Compound  Symmetry  Case  Functional  Remark  Result  lab value
scandium silver telluride (ScAgTe$_2$)  P$\bar{4}$2$_1$m, #113  neutral missing silver atom (v$_\text{Ag}$), 32-atom cell  r2SCAN  -  calculated widest gap in the density of states around E$_F$ 0.579 eV; calculated gap between the highest occupied and lowest unoccupied levels 0.000 eV  -
LiNbO3-type ZnSnO3  R3c  Ru substituting for Sn, 1 in 8  r2SCAN  -  total spin magnetic moment of the cell 2 Bohr magnetons  -
FeGa$_2$Al$_6$ intermetallic  P$\bar{6}$2m, #189  (10$\bar{1}$0) slab, 12.1 Å film  r2SCAN+SOC  -  near-Fermi-level density of states (DOS, window half-width ≈ 0.2 eV) 0.295 states/eV per atom; maximum spin magnetic moment on a single atom 1.314 Bohr magnetons; magnitude of the largest atomic orbital magnetic moment 0.022 Bohr magnetons  -
Sc$_3$Ru$_2$Ga intermetallic  P4/mmm, #123  -  PET-MAD-S 1.6 (machine-learned potential)  -  lowest Γ-point phonon frequency excluding acoustic modes (imaginary reported as negative) 92.61 cm-1  -
zirconium silver sulfide (Zr$_2$AgS$_4$)  I4$_1$/amd, #141  -  AM05  -  near-Fermi-level density of states (DOS, window half-width ≈ 0.4 eV) 0.385 states/eV per atom  -
Ni3Sn  I4/mmm  Pb substituting for Sn, 1 in 8  r2SCAN  -  ΔE$_{sub}$ 1.24 eV  -
Pt$_4$AuCu intermetallic  P4/mmm, #123  -  EAM (force field)  -  arithmetic mean of the Voigt and Reuss shear moduli 47.95 GPa; Young's modulus E in the Hill approximation 133.8 GPa; C$_{11}$ 336.1 GPa; C$_{12}$ 177.6 GPa; C$_{13}$ 191.6 GPa; C$_{33}$ 205.9 GPa  -
cobalt platinum selenide (CoPtSe$_4$)  -  neutral selenium-on-cobalt antisite (Se$_\text{Co}$) in a sheet, 36-atom cell  r2SCAN+rVV10  -  work function φ 5.62 eV  -
ordered Ge$_{0.4}$Si$_{0.6}$  I$\bar{4}$m2, #119  neutral missing silicon atom (v$_\text{Si}$) (site 3 of 3), 30-atom cell, Ge-rich  HSE06  doubtful: it includes the strain energy of another functional's geometry  ΔE$_f$ 3.83 eV  -
chalcopyrite zinc silicon diphosphide  -  lead on the zinc site (Pb$_\text{Zn}$), 1 in 8  DD-RSH-CAM  -  calculated gap between the highest occupied and lowest unoccupied levels 0.000 eV; maximum spin magnetic moment on a single atom 0.000 Bohr magnetons  -
Pt2Se3Te  Pm  sheet, 3 layers  r2SCAN-L  doubtful  work function φ 4.30 eV  -
zinc molybdenum oxide (ZnMoO$_4$)  P2/c, #13  germanium on the oxygen site (Ge$_\text{O}$) (2-fold site), 6.25% Ge  r2SCAN  doubtful  calculated widest gap in the density of states around E$_F$ 0.895 eV  undoped ZnMoO4 (P2/c): band gap = 3.17 eV (powder, diffuse reflectance)
strontium molybdenum tungsten sulfide (Sr$_2$Mo$_3$WS$_{12}$)  C2, #5  -  PBEsol  -  electron band mass 0.37 mₑ  -
perovskite YVO$_3$  Pnma, #62  -  BEEF-vdW  -  near-Fermi-level density of states (DOS, window half-width ≈ 0.4 eV) 0.481 states/eV per atom; electron spin polarization in an energy window around E$_F$ 99.71 %; maximum spin magnetic moment on a single atom 1.797 Bohr magnetons  ordered moment = 1.72 μB (low-temperature perovskite phase (below 75 K), single crystal, for V, neutron diffraction magnetic refinement)
La8SiSb5  I-4  neutral La vacancy (3-fold site), 28-atom cell, from the pure elements  r2SCAN+SOC  doubtful: it includes the strain energy of another functional's geometry  ΔE$_f$ 1.95 eV  -
LaOH  F-43m  (110) surface, 7.9 Å film  r2SCAN+rVV10  -  VBM depth below vacuum 4.61 eV  -
Ru2AuAl3  -  (110) film, about 11 Å thick (on the ordered crystal's own axes)  optPBE-vdW  -  near-Fermi-level density of states (DOS, window half-width ≈ 0.2 eV) 0.339 states/eV per atom  -
GaPO$_2$S$_2$  P1, #1  neutral copper at an interstitial site (Cu$_\text{i}$), 36-atom cell  LDA  doubtful  total spin magnetic moment of the cell 0.001 Bohr magnetons; maximum spin magnetic moment on a single atom 0.000 Bohr magnetons  -
Ir3Co  -  (100) film, about 8 Å thick, with Ni for the outermost Co  r2SCAN  -  near-Fermi-level density of states (DOS, window half-width ≈ 0.2 eV) 1.116 states/eV per atom; electron spin polarization in an energy window around E$_F$ -20.85 %; maximum spin magnetic moment on a single atom 2.056 Bohr magnetons  -
VNiGe  P21/m  (001) surface, 13.4 Å film  PBEsol  -  γ$_{surf}$ 2.64 J m-2  -
Ti5Pt3  P-4m2  -  HSE12s  -  near-Fermi-level density of states (DOS, window half-width ≈ 0.4 eV) 0.521 states/eV per atom  -
Rh$_{15}$Ir$_2$Pt$_{19}$ intermetallic  Cm, #8  middle pair  r2SCAN  -  near-Fermi-level density of states (DOS, window half-width ≈ 0.4 eV) 1.484 states/eV per atom; E$_{int}$ of the pair (< 0 for attraction) 0.005 eV  -
Sc4RuZn  P4/mmm  -  r2SCAN  -  cell volume per atom 20.3 Å^3/atom  -
TaNbNi intermetallic  Fddd, #70  (010) slab, 4.2 Å film  HSE06  -  near-Fermi-level density of states (DOS, window half-width ≈ 0.2 eV) 0.860 states/eV per atom  -